First-principles data

Calculations on orthorhombic NiSi (Pnma, orthorhombic) (ε_biax = +4.5% in the (001) plane) with PBEsol+DMFT yield a largest lasting moment of a d shell in the paramagnet of 0.025 μB, a largest instantaneous moment of a d shell of 0.979 μB and a mass enhancement of the quasiparticles of 1.115. Calculations on tetragonal Ag2 Cu1 Sn1 (P4/mmm, tetragonal) with HSE06 yield a volume of 17.8 Å³/atom. With r²SCAN, we obtain for rhombohedral C1 Ga1 Hf2 (R3̄m, rhombohedral) (ε_[112̄0] = +1.5%, uniaxial) a density of states within about 0.2 eV of the Fermi level of 0.263 states/eV per atom, a mean Fermi velocity of 6.857 10⁵ m/s, an energy relative to the unstrained cell of 2.931 meV/atom and a uniaxial stress, positive in tension of 3.877 GPa. Calculations on monoclinic S6 Se1 Sn4 Te1 (Pm, monoclinic) with r2SCAN+rVV10 (remark: doubtful: it includes the strain energy of another functional's geometry) yield an energy of mixing from Sn2S3Se and Sn2S3Te in the Pmn21 structure of 2.525 meV/atom. With r²SCAN, we obtain for orthorhombic Cd3 Se2 Te2 Zn1 (Cmm2, orthorhombic) a formation energy of -0.65 eV/atom. With PBEsol, we obtain for rhombohedral S1 Sb1 Zr2 (R3m, rhombohedral) an elastic constant C13 of 103.1 GPa, an elastic constant C33 of 204.9 GPa, an elastic constant C44 of 94.36 GPa, a Drude plasma energy (mean over directions) of 4.676 eV, a Drude plasma energy (in the basal plane) of 4.704 eV and a Drude plasma energy (along c) of 4.619 eV. With r²SCAN, we obtain for B6O (R-3m) (at 4 GPa) a lowest optical phonon at the zone centre (negative if imaginary) of 387.2 cm⁻¹, a mean lattice thermal conductivity at 300 K of 268.4 W/(m K), a lattice thermal conductivity across the c axis at 300 K of 294.8 W/(m K), a lattice thermal conductivity along the c axis at 300 K of 215.8 W/(m K) and a mean lattice thermal conductivity at 300 K with a single isotope of each element of 310.0 W/(m K). As measured, unstrained ZnSe (F-43m) has a thermal conductivity of 19 W/(m K) (300 K). As measured, unstrained ZnSe (cubic, F-43m) has a thermal conductivity of 18 W/(m K) (single crystal). Calculations on sphalerite ZnSe (ε_[111] = +3%, uniaxial) with PBEsol yield a lowest optical phonon at the zone centre (negative if imaginary) of 198.8 cm⁻¹, a mean lattice thermal conductivity at 300 K of 16.66 W/(m K), a lattice thermal conductivity along the c axis at 300 K of 17.18 W/(m K) and a mean lattice thermal conductivity at 300 K with a single isotope of each element of 17.48 W/(m K).